Formula	Symmetry	measured	Method	Bulk modulus [GPa]
CuPd3Ca2Ge4	P-4m2	-	r2SCAN	96
TaZr2C2	C2/c	-	r2SCAN	190
NiBa4O6	R-3c	-	r2SCAN+U	81
MgNiPdIn	F-43m	-	r2SCAN	122
RbAlAs2O7	P-1	-	r2SCAN	61
Pd9TaSc2	P4/mmm	-	r2SCAN	178
Sc7Ga3N2	Cmmm	-	r2SCAN	102
InP3	R-3m	-	r2SCAN	59
AuBaF4	I4/mcm	-	r2SCAN	57
RhCoGe	P4/nmm	-	r2SCAN	197
La3Sb2Se	Immm	-	r2SCAN+rVV10	62
TmPtSi	Pnma	-	r2SCAN	149
PtMgBiO6	P42nm	-	r2SCAN	167
MgAsSe3	R-3	-	r2SCAN+rVV10	28
Ca2Ga	P-62m	-	r2SCAN	32
InYSr2Te5	Cmc21	-	r2SCAN+rVV10	35
Fe2TmGe2	I4/mmm	-	r2SCAN	117
AcH2	Fm-3m	-	r2SCAN	56
BiY2	P4/nmm	-	r2SCAN+rVV10	60
AlRh2Ca2	C2/c	-	r2SCAN	78
Au3Ti	Pmmn	-	r2SCAN	160
BaSr14Ca	P4/mmm	-	r2SCAN	10
petzite (AuAg3Te2)	-	bulk modulus = 52 GPa (cubic petzite, powder, high-pressure XRD)	r2SCAN	46
CsOH·2H2O	Pca21	-	r2SCAN	22
C14H12Cl6Si2	P-1	-	r2SCAN+rVV10	10
Pt6Y2Ge	P-3m1	-	r2SCAN	177
HfSiTe4	Cmc21	-	r2SCAN+rVV10	30
Rh3HfB	Pm-3m	-	r2SCAN	243
WMoSe4	P-3m1	-	r2SCAN+rVV10	51
AlGa2AgSc4	R-3m	-	r2SCAN	85
YB	Pnma	-	r2SCAN	84
Ga2Sc2La	I4/mmm	-	r2SCAN	66